Experiment gives Mn3O4 (I41/amd) a volume of 11.21 Å³/atom (diffraction). Within DFT (PBEsol), tetragonal spinel Mn3O4 is found to have a volume of 10.7 Å³/atom.

In the lab, Sm2Ti2O5S2 (I4/mmm) shows a volume of 15.22 Å³/atom (diffraction). Within PBE0, Sm2Ti2O5S2 in I4/mmm is found to have a volume of 15.2 Å³/atom.

Experiment gives ScF3 (Pm-3m) a volume of 16.15 Å³/atom (300 K, diffraction). cubic ScF3 was studied in DFT (r2SCAN), where its volume equals 16.3 Å³/atom.

In experiments on CsSnI3 (Pnma), the volume is 43.59 Å³/atom (300 K, diffraction). Y-CsSnI3 was studied in BLYP, where its volume equals 53.0 Å³/atom.

Experimentally, PbF2 (Fm-3m) has a volume of 18.02 Å³/atom (diffraction). Within vdW-DF-cx, beta-PbF2 is found to have a volume of 17.3 Å³/atom.

As measured, BPO4 (I-4) has a volume of 10.38 Å³/atom (diffraction). Within PBE+D3, cristobalite-type BPO4 is found to have a volume of 10.6 Å³/atom.

Experimentally, Cs2 In2 O16 Te6 (P-1) has a volume of 17.95 Å³/atom (298 K, diffraction). Within HSE06+D3, triclinic Cs2 In2 O16 Te6 in P-1 is found to have a volume of 17.6 Å³/atom.

Experimentally, Ag2 O2 Pd1 (Immm) has a volume of 13.56 Å³/atom (diffraction). orthorhombic Ag2 O2 Pd1 in Immm was studied in r2SCAN+D4, where its volume equals 13.4 Å³/atom.

When As1 Rb3 S11 Ta2 (Cc) is measured, the volume is 25.67 Å³/atom (100 K, diffraction). monoclinic As1 Rb3 S11 Ta2 in Cc was studied in revTPSS, where its volume equals 27.5 Å³/atom.

When SmScO3 (Pnma) is measured, the volume is 12.70 Å³/atom (diffraction). SmScO3 in Pnma was studied in PBE+D3, where its volume equals 12.7 Å³/atom.

Within optB86b-vdW, 211 MAX phase V2AlC is found to have a volume of 11.8 Å³/atom.

Experimentally, AgBr (Fm-3m) has a volume of 24.04 Å³/atom (diffraction). Within BEEF-vdW, bromargyrite (AgBr) is found to have a volume of 26.2 Å³/atom.